Simulation summary

GaAl5As6 (space group Pmm2), -1.5% biaxial strain in the (001) plane
functional: PBE
lattice constant a: 3.996 Å
unit-cell edge length b: 11.99 Å
lattice parameter c: 5.807 Å
density: 3.902 g/cm3
average nearest-neighbor distance: 2.469 Å
shortest As–X distance (X in the first shell): 2.468 Å

InAlAsSb (space group Pm, no. 6)
functional: WC
cell volume per atom: 29 Å^3/atom

corundum-type V2O3 (space group R-3c), +1% uniaxial strain along [1-100]
functional: PBE
electronic density of states near the Fermi level (within about 0.2 eV): 0.949 states/eV per atom
largest on-site spin moment: 1.090 μ_B
strain energy E_s: 0.583 meV per atom
uniaxial tensile stress (negative in compression): 1.923 GPa
measured: unstrained V2O3 (R-3c): ordered moment 1.2 μB (for V)

ScGaO3 (space group R32, no. 155)
functional: r2SCAN
remark: without LO-TO splitting
highest optical phonon frequency at Γ: 664 1/cm

MoS2, two-dimensional crystal, ΔL/L_0 = +1.6% along the in-plane direction orthogonal to a shortest lattice vector, other dimensions clamped
functional: LDA
remark: without LO-TO splitting
highest optical phonon frequency at Γ: 475 1/cm

AlGa3O6 (space group Cm)
functional: PBEsol
average nearest-neighbor distance: 1.836 Å
lattice constant a: 12.20 Å
unit-cell edge length b: 3.022 Å
lattice parameter c: 5.763 Å
⟨d⟩ from the Al site to its 6 NNs: 2.201 Å

PdAuBi8 (space group C222, no. 21), ε_biax = -3% in the (100) plane
functional: r2SCAN
lattice constant a: 6.895 Å
unit-cell edge length b: 12.47 Å
lattice parameter c: 6.620 Å
density: 11.52 g/cm3
average nearest-neighbor distance: 2.935 Å
shortest Au–X distance (X in the first shell): 3.016 Å

CuGaSeTe (space group P3m1, no. 156)
functional: PBE+D3(BJ)
electronic density of states near the Fermi level (within about 0.2 eV): 0.535 states/eV per atom

InS, two-dimensional crystal
functional: PBEsol
average nearest-neighbor distance: 2.514 Å
thickness d from the bottommost to the topmost atom: 5.156 Å
lattice constant a: 3.832 Å
⟨d⟩ from the S site to its 3 NNs: 2.514 Å

ScGe2SbTe5 (space group P3m1), +1% biaxial strain in the (0001) plane
functional: rev-vdW-DF2
strain energy E_s: 1.475 meV per atom
mean in-plane stress σ_∥ (positive = tensile): 0.818 GPa

InSn3 (space group Fm-3m, no. 225)
functional: LDA
electronic density of states near the Fermi level (within about 0.2 eV): 0.559 states/eV per atom

MoB2 (space group P63/mmc, no. 194)
functional: PBEsol
C33: 707.6 GPa
C44: 233.7 GPa
ν (Hill average): 0.205
longitudinal wave speed c_L in a polycrystal: 9.310 km s⁻¹
S-wave velocity of the polycrystalline material: 5.674 km s⁻¹
Debye characteristic temperature from elastic data: 896.7 K
measured: MoB2 (phase not stated): Debye temperature 534 K (calorimetric, low temperature, acoustic modes only convention, low-temperature heat capacity)

CdZn2S3 (space group R3, no. 146), ε_biax = +1% in the (0001) plane
functional: PBE
strain energy E_s: 1.342 meV per atom
mean in-plane stress σ_∥ (positive = tensile): 1.148 GPa

Hf3Ni2Si3 (space group Cmcm), +3.6% biaxial strain in the (100) plane, other dimensions held
functional: PBEsol
average nearest-neighbor distance: 2.485 Å
shortest Hf–X distance (X in the first shell): 2.742 Å
maximum distance from Hf to its first-shell neighbors: 3.507 Å

TiO2-II (space group Pbcn, no. 60), ε_biax = -1% in the (100) plane
functional: GFN1-xTB (tight binding)
cell volume per atom: 9 Å^3/atom
measured: unstrained TiO2 (P42/mnm): volume 10.41 Å³/atom (diffraction)

SnTe (space group P-6m2, no. 187)
functional: r2SCAN
electronic density of states near the Fermi level (within about 0.2 eV): 0.358 states/eV per atom
average v_F: 6.725 10⁵ m/s

FeCoB (space group Fmmm, no. 69), [010], [100] shear strain component = +4.5%
functional: PBE
magnetic moment: 1.0 Bohr magnetons per atom

HfZrCl4F4 (space group P2, no. 3)
functional: SevenNet-l3i5+D3(BJ) (machine-learned potential)
arithmetic mean of the Voigt and Reuss shear moduli: 4.90 GPa
Young's modulus E in the Hill approximation: 12.55 GPa

Sn2SeTe (space group R-3m, no. 166)
functional: BLYP
cell volume per atom: 33 Å^3/atom

Si2GeO6 (space group C222, no. 21), ε_biax = +1% in the (001) plane
functional: PET-OMAD-S+D3(BJ) (machine-learned potential)
strain energy E_s: 0.993 meV per atom
mean in-plane stress σ_∥ (positive = tensile): 1.093 GPa

BeZnSe2 (space group P3m1, no. 156), [1-100], [0001] shear strain component = +1.5%
functional: PBEsol
average nearest-neighbor distance: 2.282 Å
shortest Zn–X distance (X in the first shell): 2.392 Å
maximum distance from Zn to its first-shell neighbors: 2.426 Å

W2MoSi6 (space group C222), -0.5% uniaxial strain along [001]
functional: r²SCAN+rVV10
cell volume per atom: 13 Å^3/atom

ZrCo3B2 (space group P6/mmm, no. 191), uniaxially strained by +2% along [11-20]
functional: r2SCAN
electronic density of states near the Fermi level (within about 0.2 eV): 0.504 states/eV per atom
uniaxial tensile stress (negative in compression): 6.000 GPa

TiSSe, sheet, on the lattice of SnSSe
functional: PBEsol
theoretical band gap: 0.3 eV

double perovskite Ba2FeMoO6 (space group Fm-3m, no. 225)
functional: vdW-DF-cx
magnetic moment: 0.4 Bohr magnetons per atom
measured: saturation moment per atom 0.36 μB (powder, SQUID magnetometry)

MgZn5O6 (space group P-4m2, no. 115), uniaxial strain ∥ [100]: +1.5%, transverse dimensions constant
functional: PBE0@PBE
theoretical smallest direct gap: 3.327 eV

Ca4SeTe3 (space group P-4m2, no. 115)
functional: r2SCAN
theoretical band gap: 3.0 eV

HfVN2 (space group P4/mmm, no. 123)
functional: AM05
remark: doubtful
magnetic moment: 0.1 Bohr magnetons per atom

ZrNb2N3 (space group C2/m, no. 12)
functional: PBEsol
electronic density of states near the Fermi level (within about 0.4 eV): 0.413 states/eV per atom

HfO2 (space group C2/m, no. 12)
functional: PBEsol
density: 8.172 g/cm3
average nearest-neighbor distance: 1.984 Å
lattice constant a: 13.06 Å
unit-cell edge length b: 3.946 Å
lattice parameter c: 6.946 Å
interaxial angle β in the conventional cell: 107.1 °
measured: HfO2 (tetragonal, P42/nmc): density 10 g/cm³

MgS (space group P63mc, no. 186), at 3 GPa
functional: PBEsol
remark: without LO-TO splitting
highest optical phonon frequency at Γ: 437 1/cm
measured: MgS (Fm-3m) at ambient pressure: highest zone-centre phonon 240 cm⁻¹ (infrared spectroscopy)

LiHg3O2 (space group R-3m, no. 166)
functional: r²SCAN+rVV10
electronic density of states near the Fermi level (within about 0.2 eV): 0.232 states/eV per atom